Calculated properties

compound	space group	case	method	result	observed
Ba2AuBi6	Fm-3m	-	r2SCAN+rVV10	energy of formation -0.47 eV per atom	-
MnCoAs	F-43m	double counting: fixed, kelvin: 600	PBEsol+DMFT at 600 K with a fixed double counting	magnetic ions' share of the states at the poorer edge of the gap by DMFT, taken as 0 if there is no gap or a wide band sets it 0.0 %	-
BeMoN₂	No. 186	-	r2SCAN	computed band gap 1.19 eV	-
NaZnH₃	No. 57	-	r2SCAN	density 2.66 g/cm³; energy above competing phases 24 meV/atom; cohesive energy 2.05 eV/atom	-
SrB₂O₄	No. 14	-	r2SCAN	volume 10.1 Å³ per atom	SrB2O4 (Pbcn): volume 12.26 Å³/atom (293 K, diffraction)
MnFe₂O₄	No. 74	-	HSE06	computed band gap 1.28 eV	MnFe2O4 (Fd-3m): band gap 1.5 eV (nanostructure, 6 nm, diffuse reflectance)
ZrNbSb	No. 139	-	r2SCAN	net moment 0.00 μB per atom	-
Pt3Al3Sn4	Im-3m	-	PBE	energy of formation -0.39 eV per atom	-